Benchmark for C16H10HgN4O2 (P-1)

Volume: calculated: r²SCAN+D3(BJ) 10.21 Å³/atom; rVV10 10.3 Å³/atom; HSE06+D3 10.54 Å³/atom; r²SCAN+rVV10 10.08 Å³/atom; PET-OMat-S+D3(BJ) (machine-learned potential) 10.24 Å³/atom | expt.: 10.44 Å³/atom (85 K, diffraction)